First-principles data

* MgRh₂Zn₂, thin film exposing the (100) face, ca. 14 Å thick, in the ordered crystal's own setting, outermost Zn sites occupied by Al: HSE12s calculated band gap E_g 0.00 eV
* orthorhombic TiZn₆Zr₅ (010) (No. 65), slab thickness = 20.7 Å: BEEF-vdW calculated band gap E_g 0.00 eV
* monoclinic ordered Hg₀.₄Mg₀.₆S₀.₂Se₀.₈ (No. 8): TASK calculated band gap E_g 1.15 eV
* RbLiBr2 (Immm), (100) surface, 10.7 Å film: HSE06 calculated band gap E_g 5.02 eV
* Al₂Ni, thin film exposing the (100) face, approximately 8 Å in thickness, {100}-oriented with respect to the parent tetragonal axes: PBEsol calculated band gap E_g 0.00 eV
* alpha-CNa₂O₃: GW (G₀W₀@HSE06) calculated band gap E_g 6.65 eV
* orthorhombic As₂CoRh (No. 31): PBEsol calculated band gap E_g 0.00 eV
* orthorhombic Cd₂La₄O₄P₃SbZn₂ (No. 42): HSE06 calculated band gap E_g 1.52 eV
* NbMo2Pt (Ama2), (110) surface, 10.2 Å film: HSE06 calculated band gap E_g 0.00 eV
* rhombohedral CaHSbZn (112̄0) (No. 166), slab thickness = 6.5 Å: PBEsol calculated band gap E_g 0.58 eV
* paraelectric Al₂BaO₄: M08-SO calculated band gap E_g 7.41 eV; vs expt.: Al2BaO4 (P63): optical gap 6.5 eV (roughly, at 10 K, by ultraviolet excitation spectroscopy, on a powder)
* tetragonal AgCl (No. 136): mTASK calculated band gap E_g 3.12 eV; vs expt.: AgCl (Fm-3m): band gap 3.25 eV (indirect)
* triclinic Al₂MgS₂Se₂ (No. 1): HSE06 calculated band gap E_g 3.99 eV
* NaCrSe2 (R3m), (11-20) surface, 5.6 Å film: HSE03 calculated band gap E_g 0.00 eV
* trigonal F₆Tl₂Zr (101̄0) (No. 164), slab thickness = 5.3 Å: HSE06 calculated band gap E_g 6.48 eV
* rhombohedral HfSe₆SnZr (No. 146), atomically thin sheet, 1L: r2SCAN+D3(BJ) calculated band gap E_g 0.48 eV
* Ni3CuAl2 (Cmmm), (100) surface, 6.9 Å film: MS-B86bl calculated band gap E_g 0.00 eV
* Ti2VMoC4 (R3m), (11-20) surface, 7.5 Å film: r2SCAN+SOC calculated band gap E_g 0.00 eV
* hexagonal La₃PtRh₂Sn₃ (No. 189): PBEsol+DMFT calculated band gap E_g 0.00 eV
* rhombohedral CaSn₂ (112̄0) (No. 166), slab thickness = 4.4 Å: r²SCAN calculated band gap E_g 0.00 eV
* monoclinic AgBi₂NaO₁₆W₄ (No. 8): r2SCANh calculated band gap E_g 3.79 eV
* orthorhombic ordered ZrRhIn₀.₇₅Ga₀.₂₅ (No. 44): HSE06 calculated band gap E_g 0.00 eV
* orthorhombic NbSi₆TaW (100) (No. 42), slab thickness = 4.6 Å: HSE06 calculated band gap E_g 0.00 eV
* cubic NpSb (001) (No. 225), slab thickness = 18.4 Å: r²SCAN calculated band gap E_g 0.00 eV
* orthorhombic GeMnNi (001) (No. 62), slab thickness = 14.0 Å: HSE06 calculated band gap E_g 0.00 eV
* monoclinic Hf₃PtS₄Te₄ (No. 10): HSE06+D3(BJ) calculated band gap E_g 0.00 eV
* Mg₂Pd₄Sn₃, thin film exposing the (001) face, ~9 Å thick ({0001} of the parent hexagonal lattice), outermost Sn replaced by Si: HSE06 calculated band gap E_g 0.00 eV
* Mo, thin film exposing the (001) face, t ≈ 8 Å, outermost Mo atoms replaced with W: PBEsol calculated band gap E_g 0.00 eV
* HfAuN (I4/mmm): mBEEF calculated band gap E_g 0.00 eV
* orthorhombic GaMg₂MnN₄ (No. 31): HISS calculated band gap E_g 2.20 eV
* Ca3Mg4Sc (P4/mmm), (110) surface, 10.7 Å film: HSE06 calculated band gap E_g 0.00 eV
* Co2P2O7 (P21/c), (010) surface, 9.7 Å film: r²SCAN (remark: not the ground state) calculated band gap E_g 1.63 eV